Simulation summary

| Formula | Symmetry | System | Theory | Remark | Result | lab value |
|---|---|---|---|---|---|---|
| PtGe (platinum monogermanide) | R-3m | - | optB88-vdW | - | density of states within about 0.2 eV of the Fermi energy 0.342 states/eV per atom; average band velocity magnitude at E_F 10.15 10⁵ m/s | - |
| CdPb2I6 (cadmium lead iodide) | C2/m | in the MgPb2I6 lattice | r²SCAN+rVV10 | - | avg. NN distance r_NN 3.104 Å; average distance from the Cd site to its 6 nearest neighbors 3.027 Å | - |
| Rh3Pd3Zn3In2Ga | Cmm2 | - | HSE06 | doubtful: the cell and its end members may not have kept one structure | energy of mixing ΔE_mix (reference states: RhPdZnGa and RhPdZnIn, both in space group P4mm) 16.78 meV/atom | - |
| Hf3TaO | Pm-3m | +4.5% uniaxial strain along [110] | HISS+SOC | - | density of states within about 0.2 eV of the Fermi energy 0.354 states/eV per atom; energy relative to the unstrained structure 28.18 meV/atom; uniaxial stress (+ tensile, − compressive) 10.79 GPa | - |
| Al7P4Sb3 | R3m | - | SevenNet-0 (machine-learned potential) | - | lowest optical phonon frequency at Γ (imaginary shown as negative) 26.25 cm^-1 | - |
| beta-copper gallium oxide | - | - | MACE-MPA-0 (machine-learned potential) | - | V/N 12.4 Å3/atom | volume 11.90 Å³/atom (293 K, diffraction) |
| C15 Co2Ti | Fd-3m | under +3.6% shear between [001] and [110] | r²SCAN+rVV10 | - | density of states within about 0.2 eV of the Fermi energy 1.340 states/eV per atom | - |
| Sc2MoB6 (scandium molybdenum boride) | P6/mmm | - | PET-OMAD-S (machine-learned potential) | - | bulk elastic modulus 212 GPa | - |
| Mo2TaNbC4 (molybdenum tantalum niobium carbide) | Pmm2 | - | r²SCAN | - | density of states within about 0.2 eV of the Fermi energy 0.438 states/eV per atom | - |
| ZnCdP4 (zinc cadmium phosphide) | Pc | - | PET-OMat-S (machine-learned potential) | - | V/N 22.0 Å3/atom | - |
| CaTiCu2Ge (calcium titanium copper germanide) | I-4m2 | in the CaTiIr2Ge lattice | PBEsol | doubtful | e-ph resistivity at 300 K (I ∥ ab) 70.41 μΩ cm; c-axis electron-phonon resistivity at 300 K 210.3 μΩ cm; electron-phonon coupling parameter 0.280; average distance an electron travels between collisions at 300 K 4.125 nm | - |
| Sr2Cu3Ge (strontium copper germanide) | R-3m | in the Sr2Pd3Ge lattice | PBEsol+SOC | - | density of states within about 0.2 eV of the Fermi energy 0.418 states/eV per atom | - |
| L12 Mn3Ge | Pm-3m | - | HSE12s | - | magnetization M 3.41 μB per atom | Mn3Ge (D0_22, I4/mmm): saturation moment per atom 0.23 μB (298 K, composition Mn3.4Ge) |
| TiTaCu | P4/nmm | at 9 GPa | HISS | - | V/N 14.8 Å3/atom | - |
| NaLiGa2S4 (sodium lithium gallium sulfide) | I-4 | - | r²SCAN+D3(BJ) | doubtful: it includes the strain energy of another functional's geometry | formation enthalpy -1.21 eV/atom | - |
| Hf2ZnN (hafnium zinc nitride) | Cmcm | - | PBEsol | without LO-TO splitting | highest Γ-point phonon frequency 569 cm^-1 | - |